When GeSi7 in Cmm2, #35 (at 4.5 GPa) is calculated with DFT-PBE, the volume per atom is 21 Å³/atom. When InAlN2 in Cm, #8 (+1.5% uniaxial strain along [100]) is calculated with MACE-MPA-0+D3(BJ) (machine-learned potential), the volume per atom is 13 Å³/atom. We ran r2SCAN+rVV10 on merenskyite (PdTe2) and found that its volume per atom is 25 Å³/atom. Experiment gives PdTe2 (P-3m1) a volume of 23.90 Å³/atom (113 K, diffraction). We ran PET-OMAD-S (machine-learned potential) on Pt in Fm-3m, #225 (+1.6% biaxial strain in the (001) plane) and found that its volume per atom is 15 Å³/atom. When unstrained Pt (Fm-3m) is measured, the volume is 15.09 Å³/atom (diffraction). We ran DFT-PBE on Ge7C in P-43m and found that its volume per atom is 21 Å³/atom. We ran r2SCAN+rVV10 on WC-type NbN in P-6m2, #187 and found that its volume per atom is 11 Å³/atom. Experimentally, it has a volume of 10.44 Å³/atom (diffraction). We ran rSCAN on RuCu in P-6m2, #187 and found that its volume per atom is 13 Å³/atom. We ran rSCAN on Mg2AuGe in F-43m, #216 and found that its volume per atom is 19 Å³/atom.